Calculated properties

1. AlLa₃P in #221: DFT (PBE) mean atomic volume 34.8 Å³/atom
2. MnS in Cmc21, -1.5% uniaxial strain along [100]: DFT (PBEsol) mean atomic volume 19.3 Å³/atom [lab value: unstrained MnS (F-43m): volume = 21.95 Å³/atom (diffraction)]
3. Ge₈S₃Se₅ in #12, at 1.5 GPa: DFT (PBEsol) mean atomic volume 20.2 Å³/atom
4. CHf₂N₃SiTi₃ in #44, at 3 GPa: DFT (PBE) electronic density of states near the Fermi level (within about 0.2 eV) 0.410 states/eV per atom
5. BaFe₂HfSi₂ in #99: SevenNet-0 (machine-learned potential) min. optical phonon freq. at Γ (imag. as negative) 68.67 cm-1
6. B₂CoFe in #31, -0.5% biaxial strain in the (010) plane: DFT (PBE) electronic density of states near the Fermi level (within about 0.2 eV) 0.591 states/eV per atom, spin polarisation near the Fermi level -65.67 %, maximum atom-resolved spin moment 1.262 μB, strain-induced change in total energy 0.472 meV per atom, average in-plane normal stress (+ tensile, − compressive) -2.124 GPa
7. AlCoNa₂O₄ in #12: DFT (PBEsol) harmonic mean of the directional hole effective masses 4.767 mₑ, VRH shear modulus G 98.11 GPa, Young's modulus (Voigt–Reuss–Hill average) 240.5 GPa, Poisson's ratio from the Hill-averaged bulk and shear moduli 0.226, longitudinal sound speed in the polycrystalline material 7.988 km/s
8. BrClLiRb in #160: RPBE effective mass of electrons 0.43 mₑ
9. Mo₃S₆Se₂W in #8, at 3 GPa: r²SCAN+D3(BJ) mean atomic volume 17.6 Å³/atom
10. Nb₃P₄Ta in #5, +1.5% biaxial strain in the (001) plane: DFT (PBEsol) longest center-to-vertex distance in the Nb coordination polyhedron 2.565 angstrom, strain perpendicular to the (001) plane -0.632 %
11. Li₄O₆TaY in #5, +0.8% uniaxial strain along [100]: r2SCAN meta-GGA theoretical E_gap 4.55 eV
12. H₂O₆TeTi in #148: r2SCAN meta-GGA effective mass of electrons 1.28 mₑ
13. GeHf₂O₈Si in #44: HSE06@PBE theoretical lowest direct bandgap 4.305 eV
14. AuLiP₂Y in #47: PET-OMAD-S (machine-learned potential) VRH shear modulus G 37.50 GPa, Young's modulus (Voigt–Reuss–Hill average) 99.24 GPa, Poisson's ratio from the Hill-averaged bulk and shear moduli 0.323, longitudinal sound speed in the polycrystalline material 4.502 km/s, transverse acoustic velocity v_T in polycrystalline form 2.301 km/s, Debye temperature from elastic wave velocities 300.6 K
15. RuNiGe4 in R-3m: DFT (PBEsol) unit-cell parameter a 4.057 angstrom, c-axis length 20.12 angstrom, crystal density 7.820 g/cm3, average nearest-neighbor distance 2.467 angstrom, shortest Ni nearest-neighbour distance 2.445 angstrom, longest center-to-vertex distance in the Ni coordination polyhedron 2.479 angstrom
16. GeN₄Si₂ in #74: DFT (PBEsol) mean atomic volume 8.8 Å³/atom
17. Au₂InPd in #123: DFT-LDA (remark: without LO-TO splitting) maximum zone-center phonon frequency (no LO-TO splitting) 179 cm-1
18. Ga₃N₄Sc in #187, at 6 GPa: r2SCAN meta-GGA theoretical lowest direct bandgap 1.571 eV
19. In3Se2S in Cm: SCAN theoretical E_gap 0.72 eV
20. LaLi₂Pb in #225: DFT (PBE) bulk modulus B_0 40 GPa
21. BiSb₃SeTe₅ in #8, -3% biaxial strain in the (100) plane: HSE06 hybrid DFT theoretical E_gap 0.00 eV
22. AlGa₂N₃ in #119: vdW-DF-cx mean atomic volume 11.3 Å³/atom
23. GdIn₂Lu in #225: PBE+U magnetic moment per atom 1.83 μ_B/atom
24. NbWHf2O8 in Cm: DFT (PBEsol) ΔE_f -2.79 eV atom⁻¹